First-principles data

| crystal | symmetry | case | method | remark | result | observed |
|---|---|---|---|---|---|---|
| lead cadmium iodide Pb2CdI6 | P3m1, No. 156 | - | DFT (LDA) | - | elastic stiffness constant C13 10.80 GPa; elastic stiffness constant C33 23.24 GPa; elastic stiffness constant C44 6.86 GPa | - |
| PbCdSeTe | Amm2, No. 38 | - | DFT (PBEsol) | - | length of lattice vector a 5.875 Å; b 6.150 Å; c-axis length 6.348 Å; mass density 7.620 g/cm^3; ⟨dNN⟩ 2.829 Å; minimum first-shell distance around Pb 2.938 Å | - |
| magnesium zinc oxide MgZn4O5 | P3m1, No. 156 | P3m1 order with 10% unlike pairs | rigid-ion Morse (force field) | - | cell volume per atom 12 Å^3/atom | - |
| gallium aluminum oxide GaAl3O6 | R-3, No. 148 | -3% uniaxial strain along [0001] | DFT (PBE) | - | calculated lowest direct band-gap energy E_dir 5.073 eV | GaAl3O6 (alloy, R-3c): band gap = 7.88 eV (film, XPS energy-loss onset) |
| trirutile-type MgTa2O6 | - | -0.8% uniaxial strain along [001] | HSE06@PBE | - | calculated band gap Eg 4.8 eV | MgTa2O6 (P42/mnm): optical gap = 4.28 eV (at an unstated temperature, from the absorption edge in transmission, on a single crystal) |
| AlIn3O6 | R3 | -0.8% biaxial strain in the (0001) plane | HSE03 | - | calculated band gap Eg 3.0 eV | - |
| tetragonal perovskite PbTiO3 | - | - | HSEsol | - | calculated band gap Eg 2.9 eV | - |
| fluorite HfO2 | - | - | PBE+U | - | electron effective mass m* 0.82 m₀ | - |
| InBN2 | R3m, No. 160 | - | DFT (PBE) | - | electron effective mass m* 0.15 m₀ | - |
| Ga4AlP5 | Cm | - | SevenNet-0 (machine-learned potential) | - | Debye temperature ΘD from the average sound velocity 336.6 K | - |
| magnesium zinc oxide MgZn3O4 | P-43m, No. 215 | -3% uniaxial strain along [001] | hybrid DFT (HSE06) | - | calculated lowest direct band-gap energy E_dir 2.875 eV | Mg0.25Zn0.75O (alloy, wurtzite, P63mc): band gap = 3.8 eV (film, 300 K, optical absorption) |
| Si2CGe | P-4m2, No. 115 | -3% uniaxial strain along [100] | DFT (r2SCAN) | - | density of states within about 0.2 eV of the Fermi energy 0.157 states/eV per atom; mean magnitude of the group velocity on the Fermi surface 7.190 10⁵ m/s | - |
| TiS | P-6m2 | -1% uniaxial strain along [0001] | DFT (PBEsol) | - | lowest optical phonon frequency at Γ (imaginary shown as negative) 354.8 cm⁻¹ | - |
| lead niobium oxide Pb4Nb2O9 | P-3m1, No. 164 | at 2 GPa | DFT (r2SCAN) | - | hole effective mass (harmonic mean over directions) 1.601 m₀ | - |
| MoSeTe | P-6m2, No. 187 | +2.25% uniaxial strain along [1-100] | DFT (LDA) | - | strain energy per atom 4.977 meV/atom; uniaxial normal stress (compression negative) 3.294 GPa | - |
| SiGe5N8 | Pm, No. 6 | +0.8% biaxial strain in the (001) plane | DFT (r2SCAN) | - | calculated lowest direct band-gap energy E_dir 2.928 eV | - |
| Ru4Ge3Sn | R3, No. 146 | +2.4% biaxial strain in the (0001) plane | vdW-DF-cx | - | strain energy per atom 16.80 meV/atom; average in-plane stress (σxx + σyy)/2 (tensile > 0) 7.089 GPa | - |
| Mg4WSiO8 | P3m1, No. 156 | on the lattice of Mg4GeSiO8 | MS2 | - | density of states within about 0.4 eV of the Fermi energy 0.410 states/eV per atom | - |
| H2CoO2 | P-3m1, No. 164 | -1.5% biaxial strain in the (0001) plane | DFT (r2SCAN) | doubtful: the average over energy may be far from the value at the Fermi level itself, and can even change the other way | density of states within about 0.2 eV of the Fermi energy 0.968 states/eV per atom | - |
| Mg-Mo-Al compound MgMo4Al | C2/m, No. 12 | - | revTPSS | - | density of states within about 0.2 eV of the Fermi energy 0.761 states/eV per atom | - |
| WGe2 | I4/mmm | -0.5% biaxial strain in the (100) plane | DFT (PBE) | - | cell volume per atom 15 Å^3/atom | - |
| Sr-Ga compound SrGa3 | Pm-3m, No. 221 | - | DFT (PBE) | doubtful | density of states within about 0.2 eV of the Fermi energy 0.552 states/eV per atom; mean magnitude of the group velocity on the Fermi surface 7.623 10⁵ m/s | - |
| BiSb3S6 | R3m, No. 160 | - | DFT (LDA) | without LO-TO splitting | maximum zone-center phonon frequency (no LO-TO splitting) 284 cm⁻¹ | - |
| Ge3SiO8 | Cmmm, No. 65 | +1.5% biaxial strain in the (100) plane, other dimensions held | PBE0@PBE | - | calculated band gap Eg 4.0 eV | - |
| titanium niobium aluminum carbide TiNb3Al2C2 | P3m1, No. 156 | +1.2% biaxial strain in the (0001) plane | DFT (PBE) | - | density of states within about 0.2 eV of the Fermi energy 0.410 states/eV per atom | - |
| HfZrTiN3 | I4mm | +1.5% biaxial strain in the (100) plane | SevenNet-l3i5 (machine-learned potential) | - | strain energy per atom 6.437 meV/atom; average in-plane stress (σxx + σyy)/2 (tensile > 0) 6.008 GPa | - |
| cadmium zinc sulfide CdZnS2 | Ima2, No. 46 | -1.5% biaxial strain in the (100) plane | DFT (PBE) | - | electron effective mass m* 0.15 m₀ | - |
| indium aluminum oxide InAlO3 | Pm-3m, No. 221 | - | DFT (PBE) | - | K0 179 GPa | - |
| Al4P3As | Pm, No. 6 | - | DFT (PBEsol) | doubtful | electron effective mass m* 0.31 m₀ | - |
| α-GeTe | - | at 3 GPa | SevenNet-l3i5 (machine-learned potential) | - | cell volume per atom 26 Å^3/atom | GeTe (Fm-3m) at ambient pressure: volume = 26.81 Å³/atom (diffraction) |
| potassium lanthanum titanium oxide KLaTi2O6 | Amm2, No. 38 | +1.2% shear strain between [001] and [100] | DFT (PBEsol) | doubtful | hole effective mass (harmonic mean over directions) 1.254 m₀ | - |
| lead titanium tin oxide PbTi2SnO6 | P4/mmm, No. 123 | at 4.5 GPa | mBJ | - | calculated band gap Eg 1.5 eV | - |